Computed values

## titanium vanadium nitride (Ti3V2N4) [No. 12]
DFT (r2SCAN) results
average volume per atom: 10.0 A^3/atom

## mercury chromium aluminum oxide (Hg2CrAl3O8) [No. 166]
PET-OMat-S (machine-learned potential) results
average volume per atom: 11.5 A^3/atom

## W (wolfram) [No. 229]
DFT (LDA) results
average volume per atom: 15.4 A^3/atom
measured: volume = 15.85 Å³/atom (diffraction)

## V7Ir [I4/mmm]
DFT-PBEsol results
average volume per atom: 12.9 A^3/atom

## orthorhombic perovskite strontium tin oxide [No. 62]
hybrid DFT (HSE06) results
average volume per atom: 13.2 A^3/atom
measured: volume = 13.13 Å³/atom (diffraction)

## Ag2SiO3 (silver metasilicate) [No. 19], -0.75% biaxial strain in the (001) plane
DFT (r2SCAN) results
average volume per atom: 13.4 A^3/atom
measured: unstrained Ag2SiO3 (P212121): volume = 13.35 Å³/atom (diffraction)

## MoCoSi [Pnma]
r²SCAN-L results
average volume per atom: 12.5 A^3/atom

## face-centered cubic platinum
DFT (r2SCAN) results
average volume per atom: 15.3 A^3/atom
measured: volume = 15.09 Å³/atom (diffraction)

## Ir-Co-Cu-Al compound IrCo3CuAl3 [No. 99]
MACE-MPA-0 (machine-learned potential) results
average volume per atom: 12.5 A^3/atom

## β-SnS [Cmcm], +1% biaxial strain in the (001) plane
PET-OMAD-S (machine-learned potential) results
average volume per atom: 23.3 A^3/atom
measured: unstrained SnS (Pnma): volume = 24.54 Å³/atom (diffraction)

## B4 magnesium selenide
DFT (r2SCAN) results
average volume per atom: 26.2 A^3/atom

## zirconium nickel silicide (ZrNiSi3) [No. 65]
hybrid DFT (HSE06) results
average volume per atom: 14.8 A^3/atom

## MgAu2Ga [Fm-3m], +0.8% biaxial strain in the (001) plane
DFT-PBEsol results
average volume per atom: 16.8 A^3/atom
measured: unstrained MgAu2Ga (P63/mmc): volume = 17.91 Å³/atom (297 K, diffraction)

## NpBr3 [P63/m]
HISS results
average volume per atom: 30.4 A^3/atom
measured: volume = 29.73 Å³/atom (diffraction)

## Sn5STe4 [R-3m]
DFT-PBEsol results
average volume per atom: 29.4 A^3/atom

## scandium cobalt arsenide (Sc2CoAs) [No. 38]
DFT-PBEsol results
average volume per atom: 16.8 A^3/atom

## yttrium scandium aluminum oxide (Y5ScAl2O2) [No. 38]
DFT-PBEsol results
average volume per atom: 20.2 A^3/atom

## W-Ir-Ni compound W3Ir2Ni [No. 123]
DFT-PBEsol results
average volume per atom: 14.2 A^3/atom

## Nb-Cu-Ir compound Nb2Cu3Ir [No. 194]
DFT-PBEsol results
average volume per atom: 13.9 A^3/atom

## Co-Al compound Co5Al [No. 189], -2% biaxial strain in the (0001) plane
EAM (force field) results
average volume per atom: 10.5 A^3/atom

## tungsten molybdenum oxide (WMo2O8) [No. 164], +3% biaxial strain in the (001) plane
rev-vdW-DF2 results
average volume per atom: 15.3 A^3/atom

## Sc-Fe-Al-Sn compound Sc2FeAl4Sn2 [No. 139]
DFT (r2SCAN) results
average volume per atom: 18.9 A^3/atom

## La-Sn-Pb compound La6SnPb2 [No. 38]
DFT-PBEsol results
average volume per atom: 32.5 A^3/atom

## strontium palladium arsenide (Sr2Pd4As3) [No. 119], at 2 GPa
DFT-PBEsol results
average volume per atom: 19.9 A^3/atom